Computed values

| crystal | space group | system | theory | remark | conduction band minimum below the vacuum level [eV] | lab value |
|---|---|---|---|---|---|---|
| SbSeCl | P3m1, no. 156 | 2D slab, 3 layers | HSE12 | doubtful | 4.21 | - |
| NiAs-type barium oxide | - | (11$\bar{2}$0) surface, 3.7 Å film | PBEsol | - | 0.86 | BaO (Fm-3m): electron affinity 1.3 eV |
| AcZnPO | P4/nmm, no. 129 | (100) surface, 6.1 Å film | PBEsol | - | 3.14 | - |
| indium arsenide | P4$_2$/mnm, no. 136 | (001) surface, 8.6 Å film | HSE06 | - | 4.13 | InAs (F-43m): electron affinity 4.9 eV |